SevenNet-l3i5 (machine-learned potential) gives hexagonal Al6Zn2Mn (space group P-62c) a Hill shear modulus of 26.03 GPa, a VRH Young's modulus of 71.50 GPa, an elastic stiffness c11 of 130.3 GPa, an elastic stiffness c12 of 78.24 GPa, an elastic stiffness c13 of 76.78 GPa and an elastic stiffness c33 of 122.1 GPa.
MACE-MPA-0+D3(BJ) (machine-learned potential) gives rhombohedral AuCa2O2Cl (space group R-3m) a Hill shear modulus of 21.31 GPa, a VRH Young's modulus of 57.80 GPa, an elastic stiffness c11 of 102.0 GPa, an elastic stiffness c12 of 58.61 GPa, an elastic stiffness c13 of 42.71 GPa and an elastic stiffness c33 of 112.6 GPa.
PBEsol gives orthorhombic MoW2Ge6 (space group C222) a Hill shear modulus of 109.6 GPa, a VRH Young's modulus of 274.8 GPa, a polycrystalline Poisson's ratio ν (Hill average) of 0.254, a longitudinal wave velocity of the polycrystalline aggregate of 5.459 km s⁻¹, a shear sound speed (polycrystalline) of 3.137 km s⁻¹ and a Debye temperature from elastic constants of 421.5 K.
SevenNet-0 (machine-learned potential) predicts that PtAgCu2 (space group Pmm2) has a Hill shear modulus of 35.63 GPa, a VRH Young's modulus of 98.64 GPa, a polycrystalline Poisson's ratio ν (Hill average) of 0.384, a longitudinal wave velocity of the polycrystalline aggregate of 3.937 km s⁻¹, a shear sound speed (polycrystalline) of 1.708 km s⁻¹ and a Debye temperature from elastic constants of 234.9 K.
SevenNet-l3i5 (machine-learned potential) predicts that monoclinic TiAg2Sr2Se5 (space group C2/m) has a Hill shear modulus of 17.71 GPa, a VRH Young's modulus of 47.68 GPa, a polycrystalline Poisson's ratio ν (Hill average) of 0.346, a longitudinal wave velocity of the polycrystalline aggregate of 3.685 km s⁻¹, a shear sound speed (polycrystalline) of 1.787 km s⁻¹ and a Debye temperature from elastic constants of 204.6 K.
MACE-MPA-0 (machine-learned potential) predicts that monoclinic Co4V3TaGe4 (space group Cm) has a Hill shear modulus of 68.20 GPa, a VRH Young's modulus of 183.4 GPa, a Γ-point frequency of the computational cell's topmost phonon branch of 311.9 cm-1, an energy per atom referenced to the Pm atomic arrangement of 3.945 meV/atom, a polycrystalline Poisson's ratio ν (Hill average) of 0.345 and a longitudinal wave velocity of the polycrystalline aggregate of 5.668 km s⁻¹.
MACE-MPA-0 (machine-learned potential) predicts that tetragonal Al2Co3W (space group P4/mmm) has a Hill shear modulus of 117.7 GPa, a VRH Young's modulus of 301.6 GPa, an elastic stiffness c11 of 356.3 GPa, an elastic stiffness c12 of 146.6 GPa, an elastic stiffness c13 of 177.0 GPa and an elastic stiffness c33 of 358.6 GPa.
MACE-MPA-0 (machine-learned potential) gives tetragonal Bi3CoRh4La2 (space group P-4m2) a Hill shear modulus of 17.21 GPa, a VRH Young's modulus of 48.74 GPa, an elastic stiffness c11 of 118.7 GPa, an elastic stiffness c12 of 71.83 GPa, an elastic stiffness c13 of 98.09 GPa and an elastic stiffness c33 of 122.5 GPa.
PET-OMAD-S (machine-learned potential) gives rhombohedral Zn5Be2S7 (space group R3m) a Hill shear modulus of 37.81 GPa, a VRH Young's modulus of 97.93 GPa, an elastic stiffness c11 of 129.2 GPa, an elastic stiffness c12 of 56.59 GPa, an elastic stiffness c13 of 46.17 GPa and an elastic stiffness c33 of 162.5 GPa.
MACE-MPA-0 (machine-learned potential) gives tetragonal InCuMg2S4 (space group I-42m) a Hill shear modulus of 22.11 GPa, a VRH Young's modulus of 58.95 GPa, an elastic stiffness c11 of 76.32 GPa, an elastic stiffness c12 of 51.04 GPa, an elastic stiffness c13 of 50.05 GPa and an elastic stiffness c33 of 75.68 GPa.
PET-OMAD-S (machine-learned potential) predicts that rhombohedral Ru6Rh (space group R-3m) has a Hill shear modulus of 200.9 GPa, a VRH Young's modulus of 497.5 GPa, an elastic stiffness c11 of 605.6 GPa, an elastic stiffness c12 of 188.5 GPa, an elastic stiffness c13 of 160.3 GPa and an elastic stiffness c33 of 623.4 GPa.
PET-OMat-S (machine-learned potential) predicts that tetragonal ordered ScCo2Sn0.5Ge0.5 (space group P4/nmm) (at the lattice parameters of Sc2Ir4SnGe) has a Hill shear modulus of 35.04 GPa, a VRH Young's modulus of 90.03 GPa, an elastic stiffness c11 of 103.3 GPa, an elastic stiffness c12 of 54.21 GPa, an elastic stiffness c13 of 58.20 GPa and an elastic stiffness c33 of 82.72 GPa.
r2SCAN+rVV10 predicts that cubic CO2 (space group Pa-3) has a Hill shear modulus of 5.95 GPa, a VRH Young's modulus of 15.44 GPa, a relative energy vs. the Cmce polymorph of -8.60 meV/atom and a polycrystalline Poisson's ratio ν (Hill average) of 0.297. Measurements on CO2 (Pa-3) find a Young's modulus of 13.12 GPa (solid, 80 K) and a Poisson's ratio of 0.26 (80 K).
PET-OMat-S (machine-learned potential) predicts that trigonal Co3Pt2Si4 (space group P3m1) has a Hill shear modulus of 24.16 GPa, a VRH Young's modulus of 69.22 GPa, an elastic stiffness c11 of 200.1 GPa, an elastic stiffness c12 of 159.8 GPa, an elastic stiffness c13 of 156.7 GPa and an elastic stiffness c33 of 194.7 GPa.
MACE-MPA-0 (machine-learned potential) predicts that rhombohedral Ga4Ir2Sc (space group R-3m) has a Hill shear modulus of 34.89 GPa, a VRH Young's modulus of 95.89 GPa, an elastic stiffness c11 of 194.5 GPa, an elastic stiffness c12 of 120.2 GPa, an elastic stiffness c13 of 74.63 GPa and an elastic stiffness c33 of 216.4 GPa.
SevenNet-0 (machine-learned potential) predicts that GaAlBSb3 (space group Cm) has a Hill shear modulus of 17.87 GPa, a VRH Young's modulus of 48.39 GPa, a polycrystalline Poisson's ratio ν (Hill average) of 0.354, an empirically estimated Vickers hardness of 2.699 GPa, a longitudinal wave velocity of the polycrystalline aggregate of 3.899 km s⁻¹ and a shear sound speed (polycrystalline) of 1.855 km s⁻¹.
PET-OMat-S (machine-learned potential) predicts that tetragonal Al4NiCuRu2 (space group P4mm) has a Hill shear modulus of 82.71 GPa, a VRH Young's modulus of 211.6 GPa, an elastic stiffness c11 of 239.7 GPa, an elastic stiffness c12 of 121.3 GPa, an elastic stiffness c13 of 119.0 GPa and an elastic stiffness c33 of 237.9 GPa.
PET-OMat-S (machine-learned potential) gives hexagonal Ga2Ni4LuLa (space group P-6m2) a Hill shear modulus of 36.86 GPa, a VRH Young's modulus of 97.36 GPa, an elastic stiffness c11 of 178.2 GPa, an elastic stiffness c12 of 80.87 GPa, an elastic stiffness c13 of 53.78 GPa and an elastic stiffness c33 of 112.7 GPa.
SevenNet-l3i5 (machine-learned potential) gives orthorhombic Ca2GeSe4 (space group Cmmm) a Hill shear modulus of 20.74 GPa, a VRH Young's modulus of 53.06 GPa, a polycrystalline Poisson's ratio ν (Hill average) of 0.279, a longitudinal wave velocity of the polycrystalline aggregate of 4.142 km s⁻¹, a shear sound speed (polycrystalline) of 2.293 km s⁻¹ and a Debye temperature from elastic constants of 249.9 K.
PET-OMat-S (machine-learned potential) gives tetragonal NiCo2Cu (space group I-4m2) a Hill shear modulus of 78.29 GPa, a VRH Young's modulus of 205.7 GPa, an elastic stiffness c11 of 242.4 GPa, an elastic stiffness c12 of 145.8 GPa, an elastic stiffness c13 of 160.8 GPa and an elastic stiffness c33 of 238.4 GPa.
rev-vdW-DF2 gives tetragonal MoAg2Te4 (space group I-42m) a Hill shear modulus of 13.18 GPa, a VRH Young's modulus of 33.23 GPa, an elastic stiffness c11 of 54.26 GPa, an elastic stiffness c12 of 10.76 GPa and an elastic stiffness c13 of 13.86 GPa.
SevenNet-0 (machine-learned potential) gives Sr2CdF6 (space group Cmce) a Hill shear modulus of 21.84 GPa, a VRH Young's modulus of 58.05 GPa, a polycrystalline Poisson's ratio ν (Hill average) of 0.329, a longitudinal wave velocity of the polycrystalline aggregate of 4.318 km s⁻¹, a shear sound speed (polycrystalline) of 2.181 km s⁻¹ and a Debye temperature from elastic constants of 288.1 K.
EAM (force field) gives CoCu (space group C2) a Hill shear modulus of 61.54 GPa, a VRH Young's modulus of 161.4 GPa, a polycrystalline Poisson's ratio ν (Hill average) of 0.311, a longitudinal wave velocity of the polycrystalline aggregate of 5.025 km s⁻¹, a shear sound speed (polycrystalline) of 2.631 km s⁻¹ and a Debye temperature from elastic constants of 388.9 K.
PBEsol gives tetragonal ZrBa2O2Se2 (space group I4/mmm) (at the lattice parameters of Sr2ZrO2Se2) a Hill shear modulus of 52.27 GPa, a VRH Young's modulus of 135.2 GPa, an elastic stiffness c11 of 233.3 GPa, an elastic stiffness c12 of 120.2 GPa and an elastic stiffness c13 of 40.14 GPa.